Computed values

Crystal  Space group  Case  Method  Remark  Workfunction [eV]  expt.
(010)-oriented Ni3Sn2Sb2 surface  #8  6.0 Å thick layer  r2SCAN+rVV10  -  4.6  -
ScZr2Zn6  -  (10-10) film, about 13 Å thick ({11-20} on the underlying hexagonal axes), with In for the outermost Zn  BEEF-vdW  -  4.6  -
(110)-oriented Nb2FePd surface  #123  7.9 Å thick layer  DFT (PBEsol)  -  4.2  -
(100)-oriented Hf2CuGa2 surface  #127  6.3 Å thick layer  BEEF-vdW  -  4.0  -
monoclinic 1T'-tungsten ditelluride  -  ultrathin sheet, 4 monolayers  optPBE-vdW  -  4.7  WTe2 (Pmn21): work function = 4.9 eV ((001) face, laser ARPES)
AgZn2Ga  P4/mmm  (110) surface, 9.6 Å film  DFT-LDA  doubtful  4.5  -
(010)-oriented V3C surface  #62  16.4 Å thick layer  r2SCAN meta-GGA  -  4.0  -
BaPd2Ga  P63/mmc  (10-10) surface, 7.6 Å film  HSE06 hybrid DFT  -  3.0  -
Ge3Te4  #166  ultrathin sheet, 1 layer thick  rVV10  -  5.1  -
HfZr4C5  I4/mmm  (110) surface, 7.0 Å film  SG4  -  3.7  -
(100)-oriented palladium tetrafluoride surface  #43  6.9 Å thick layer  r2SCAN-L  -  8.7  -
(0001)-oriented Ag5Al2 surface  #166  15.8 Å thick layer  r2SCAN meta-GGA  doubtful  4.5  -